crystal, symmetry, system, functional, remark, result, lab value
Cs2Cd2AsBi, P4mm, "neutral V_As center, 24-atom cell, from the pure elements", DFT-PBEsol, -, formation energy 1.89 eV, -
Rb5AgSb2, R-3m, "neutral V_Rb center (next to 8 Rb and 6 Sb), 32-atom cell, from the pure elements", DFT-PBEsol, -, formation energy 0.77 eV, -
CaRhBi2, P4/nmm, "(101) surface, 8.2 Å film", DFT-PBEsol, -, surface energy 0.59 J/m², -
Sn3Si3N8, C2, -, hybrid DFT (HSE06), -, lattice constant a 9.690 Å; lattice constant b 7.004 Å; lattice constant c 6.753 Å, -
Cu3Nb2O8, P-1, "Ti_Nb center, 1 in 4", hybrid DFT (HSE06), not the ground state; doubtful, calculated widest gap near the Fermi level 1.516 eV, "Cu3Nb2O8 (P-1): band gap = 2.5 eV (film, 145 nm, 295 K, UV-vis absorption edge)"
SrTiF5, C2/c, "Pb substituting for Ti, 1 in 4", DFT-PBEsol, -, net spin moment of the cell 2 μB; largest spin moment on one atom 0.656 μB, -
MgZn3Se4, P-43m, "neutral V_Mg center, 32-atom cell", r2SCAN+rVV10, "doubtful: the moment doesn't fit the electron count, so bands are partly filled on this k-mesh", net spin moment of the cell 0.886 μB; largest spin moment on one atom 0.110 μB, -
TlMnAsI6, P312, "neutral Mn_i center, 27-atom cell", DFT (LDA), -, net spin moment of the cell 20 μB; largest spin moment on one atom 4.527 μB, -
GaBiTe2, R-3m, -, hybrid DFT (HSE06), -, calculated band gap 0.37 eV, -
Na2ThAs2, P-3m1, "neutral V_As center, 45-atom cell, from the pure elements", DFT-PBEsol, -, formation energy 3.38 eV, -
Pd5Te2, C2/m, -, DFT (r2SCAN), -, density of states within about 0.4 eV of the Fermi level 0.516 states/eV per atom, -
ZrTa3Al2C2, P3m1, -, DFT-PBEsol, without LO-TO splitting, highest zone-center phonon frequency 669 cm⁻¹, -
Be3CuSe2Te2, C2, -, DFT (r2SCAN), -, formation energy -0.49 eV per atom, -
MgCdSe2, Cm, "(010) surface, 8.5 Å film", DFT (LDA), doubtful: it includes the strain energy of another functional's geometry, surface energy 0.54 J/m², -
ZnInSn, F-43m, "Li_Zn center, 1 in 8", r2SCAN+SOC, doubtful: it includes the strain energy of another functional's geometry, substitution energy -0.78 eV, -
Ca2Pd2Bi, P4/mbm, "(100) facet, 3.9 Å film", hybrid DFT (HSE06), -, work function 2.90 eV, -
RbSnInCl6, P312, "(11-20) facet, 3.5 Å film", DFT-PBEsol, -, surface energy 0.13 J/m², -
stannite-type Cu2HgGeS4, -, "(100) facet, 8.2 Å film", DFT-PBEsol, -, surface energy 0.74 J/m², -
Sr2CaMg3, P4/mmm, "(110) facet, 11.5 Å film", hybrid DFT (HSE06), -, calculated band gap 0.00 eV, -
Pb4Sn3Se7, C2/m, "In substituting for Pb (site 2 of 2), 1 in 12", DFT (r2SCAN), "doubtful: the k-mesh, or the interpolation on it, may be too coarse", mean distance from the doped site to its 6 nearest neighbours 2.956 Å, -
Ta5W4Cu, P4/mmm, "(101) facet, 12.6 Å film", SG4, doubtful: it includes the strain energy of another functional's geometry, surface energy 3.61 J/m², -
Nb2RuTe4, C2/m, "(110) facet, 7.1 Å film", DFT (r2SCAN), -, surface energy 0.63 J/m², -
MgO, Fm-3m, "Nb_Mg center, 6.25% Nb", DFT-PBEsol, -, net spin moment of the cell 3 μB; largest spin moment on one atom 1.592 μB, -
CoNi2Al2, R-3m, "(0001) facet, 9.7 Å film", DFT (r2SCAN), -, density of states within about 0.2 eV of the Fermi level 0.676 states/eV per atom; spin polarisation near the Fermi level -3.05 %; largest spin moment on one atom 1.274 μB, -